{"formula": "gold", "xc": "DFT (PBEsol)", "density of electronic states g(E) within roughly 0.4 eV on either side of the Fermi level [states/eV per atom]": 0.321, "shear modulus (VRH average) [GPa]": 23.64, "polycrystalline Young's modulus (Hill) [GPa]": 67.86, "elastic stiffness constant C11 [GPa]": 191.8, "elastic stiffness constant C12 [GPa]": 165.4, "elastic stiffness constant C44 [GPa]": 34.90, "observed": "shear modulus = 27.5 GPa, Young's modulus = 74.5 GPa (polycrystal, cast), C11 = 191 GPa (fcc), C12 = 157 GPa (fcc), C44 = 42 GPa (fcc, 298 K)"}
{"formula": "V3NbAs4Te4", "sg": "C2, no. 5", "xc": "DFT (PBEsol)", "ΔEf [eV per atom]": -0.36}
{"formula": "ordered In0.5Ga0.5S", "sg": "I4/mcm, no. 140", "case": "silicon substituting for gallium, 1/8 substitution", "xc": "HSE06 hybrid DFT", "ΔE_sub [eV]": 0.43}
{"formula": "Co-Ni-Cu compound CoNi3Cu2", "sg": "P4mm, no. 99", "case": "(110) face, slab thickness = 3.5 Å", "xc": "LDA+SOC", "calculated Eg [eV]": 0.00}
{"formula": "spinel VMg2O4", "case": "titanium substituting for vanadium, 1/4 substitution", "xc": "HSE06 hybrid DFT", "ΔE_sub [eV]": -2.03}
{"formula": "Ta2VFe", "sg": "Fm-3m", "case": "(110) surface, 10.8 Å film", "xc": "MS0", "density of electronic states g(E) within roughly 0.2 eV on either side of the Fermi level [states/eV per atom]": 0.949}
{"formula": "ordered In0.125Ga0.375Al0.5P", "sg": "R3m, no. 160", "case": "neutral gallium antisite on the aluminum site (site 1 of 4), relative to the pure elements, supercell of 48 atoms", "xc": "r2SCAN meta-GGA", "ΔEf [eV]": 0.47}
{"formula": "LaI3", "sg": "Cmcm", "xc": "HSE06+D3(BJ)", "calculated Eg [eV]": 2.68, "observed": "band gap = 3.3 eV"}
{"formula": "Zn6S2SeTe3", "sg": "Cm, no. 8", "case": "neutral interstitial sulfur, cell size N_atoms = 36", "xc": "DD-PBE0+SOC", "calculated maximum gap around the Fermi energy [eV]": 1.714, "calculated highest occupied to lowest unoccupied eigenvalue gap [eV]": 1.714}
{"formula": "barium lanthanum zinc sulfide BaLa2ZnS5", "sg": "I4/mcm, no. 140", "case": "cerium substituting for lanthanum, 1/8 substitution", "xc": "r2SCAN meta-GGA", "total magnetic moment per cell [μB]": 1, "largest on-site spin moment [μB]": 0.994}
{"formula": "niobium tungsten titanium oxide Nb2WTiO8", "sg": "Cmmm, no. 65", "case": "(010) face, slab thickness = 3.4 Å", "xc": "r2SCAN meta-GGA", "specific surface energy [J/m2]": 1.22}
{"formula": "TaNi2Al5", "sg": "I4/mmm", "case": "W substituting for Ta, 1 in 5", "xc": "r2SCAN meta-GGA", "cell parameter a [Å]": 3.935, "length of lattice vector c [Å]": 14.12, "average distance from the dopant site to its 12 nearest neighbors [Å]": 2.815, "relative change in volume per atom [%]": -0.501}